{"compound": "β-cristobalite SiO₂", "space_group": "I4̄2d", "method": "DFT (LDA)", "atomic volume [Å^3/atom]": 13.0, "experimental value": "SiO2 (P3221): volume = 12.56 Å³/atom (298 K, diffraction)"}